{"compound": "Y₃GaO", "space_group": "No. 221", "method": "MACE-MPA-0 (machine-learned potential)", "E_f [eV per atom]": -1.5}
{"compound": "Y₂Ru₂Zn", "space_group": "No. 71", "system": "shear strain of +1.2% between the [010] and [100] directions", "method": "HSE06", "DOS within ~0.2 eV of E_F [states/eV per atom]": 0.454, "elastic strain energy [meV atom⁻¹]": 0.390, "shear stress σ_s [GPa]": 0.524}
{"compound": "YMgZnAl", "space_group": "No. 216", "system": "at 1.5 GPa", "method": "r2SCAN", "lowest zone-centre optic mode frequency (negative when imaginary) [cm-1]": 140.0}
{"compound": "B2 MnPd", "system": "under biaxial strain of +2% in the (110) plane", "measured": "unstrained MnPd (P4/mmm): band gap 0 eV (metallic, no gap)", "method": "HSE06", "remark": "not the ground state", "calculated E_g [eV]": 0.0}
{"compound": "Tl₂HfBr₂I₄", "space_group": "No. 12", "method": "HSE06", "calculated E_g [eV]": 3.0}
{"compound": "Nb₂WMoC₄", "space_group": "No. 8", "method": "r2SCAN", "average volume per atom [Å³ per atom]": 11}
{"compound": "Zn₃CdSSeTe₂", "space_group": "No. 8", "method": "PBEsol", "remark": "doubtful", "static k value": 11}
{"compound": "Cs₄ZnSb₂", "space_group": "No. 166", "method": "B1WC", "calculated minimum direct band gap [eV]": 1.943}
{"compound": "zircon-type YAsO₄", "space_group": "No. 141", "measured": "volume 12.40 Å³/atom (diffraction)", "method": "PBEsol", "average volume per atom [Å³ per atom]": 13}
{"compound": "RbIrS₂", "space_group": "No. 166", "method": "WC", "E_f [eV per atom]": -0.8}
{"compound": "YInSc₂Ga₂N₆", "space_group": "No. 8", "method": "PET-OMat-S (machine-learned potential)", "bulk modulus B [GPa]": 90}
{"compound": "MnO", "space_group": "No. 36", "system": "(001) plane strained biaxially by -3%, remaining dimensions unchanged", "method": "PBEsol", "remark": "doubtful: it relaxed to a cell whose proportions differ from the given one's by over 8%", "magnetic moment per atom [μ_B/atom]": 0.0}
{"compound": "RbCsNa₂SeS", "space_group": "No. 44", "method": "HSE06", "electron effective mass m* [m_e]": 0.27}
{"compound": "SrCa₅O₆", "space_group": "No. 12", "method": "HSE06", "calculated E_g [eV]": 5.2}
{"compound": "TiCu₂Al", "space_group": "No. 99", "method": "HSE06", "calculated E_g [eV]": 0.0}
{"compound": "ScAl₂N₃", "space_group": "No. 119", "system": "uniaxially strained by +1% along [001]", "method": "WC", "average volume per atom [Å³ per atom]": 12}